Simulation summary

SeSnTeZn (Pm); DFT (r2SCAN) (remark: without LO-TO splitting); highest phonon wavenumber at q = 0 (without LO–TO splitting) 235 cm-1
Au2BaCu3 (P6/mmm); DFT (PBEsol) (remark: without LO-TO splitting); highest phonon wavenumber at q = 0 (without LO–TO splitting) 215 cm-1
L11 PtCu (R-3m), at 6 GPa; MACE-MPA-0 (machine-learned potential) (remark: without LO-TO splitting); highest phonon wavenumber at q = 0 (without LO–TO splitting) 240 cm-1
Al4As2PSb (P-42m), +1.2% axial strain in the [110] direction; DFT (PBEsol) (remark: without LO-TO splitting); highest phonon wavenumber at q = 0 (without LO–TO splitting) 387 cm-1
In2Ir3Zr2 (R-3m); DFT (r2SCAN) (remark: without LO-TO splitting); highest phonon wavenumber at q = 0 (without LO–TO splitting) 208 cm-1
B3 MgSe, +0.75% (111) biaxial strain; DFT (r2SCAN) (remark: without LO-TO splitting); highest phonon wavenumber at q = 0 (without LO–TO splitting) 271 cm-1
AlCoMn2 (F-43m), +4.5% [110]/[001] shear strain; DFT (r2SCAN) (remark: without LO-TO splitting); highest phonon wavenumber at q = 0 (without LO–TO splitting) 361 cm-1
ScW4Zr (F-43m), -2.25% (111) biaxial strain; DFT (r2SCAN) (remark: without LO-TO splitting); highest phonon wavenumber at q = 0 (without LO–TO splitting) 268 cm-1
OPYZn (R-3m), +4.5% [1-100]/[11-20] shear strain; hybrid DFT (HSE06) (remark: without LO-TO splitting); highest phonon wavenumber at q = 0 (without LO–TO splitting) 477 cm-1
HgWO4 (I41/a); PET-OMat-S (machine-learned potential) (remark: without LO-TO splitting); highest phonon wavenumber at q = 0 (without LO–TO splitting) 828 cm-1 [measured: HgWO4 (C2/c): highest zone-centre phonon 924 cm⁻¹ (powder, Raman scattering at ambient pressure)]
Ga3BP4 (R3m), +1% uniaxial strain along [0001]; DFT (PBEsol) (remark: without LO-TO splitting); highest phonon wavenumber at q = 0 (without LO–TO splitting) 707 cm-1
Cu2Nb3 (I4/mmm), under 4 GPa; DFT (PBEsol) (remark: without LO-TO splitting); highest phonon wavenumber at q = 0 (without LO–TO splitting) 262 cm-1